Within HSE06, hexagonal WS2 [P-6m2, no. 187] is found to have a calculated smallest direct band-gap energy Eg,dir of 2.29 eV. In experiments on WS2 (P63/mmc), the smallest direct gap is 1.97 eV (roughly, as the A exciton's energy, at an unstated temperature, by spectroscopic ellipsometry, on exfoliated multilayer flakes).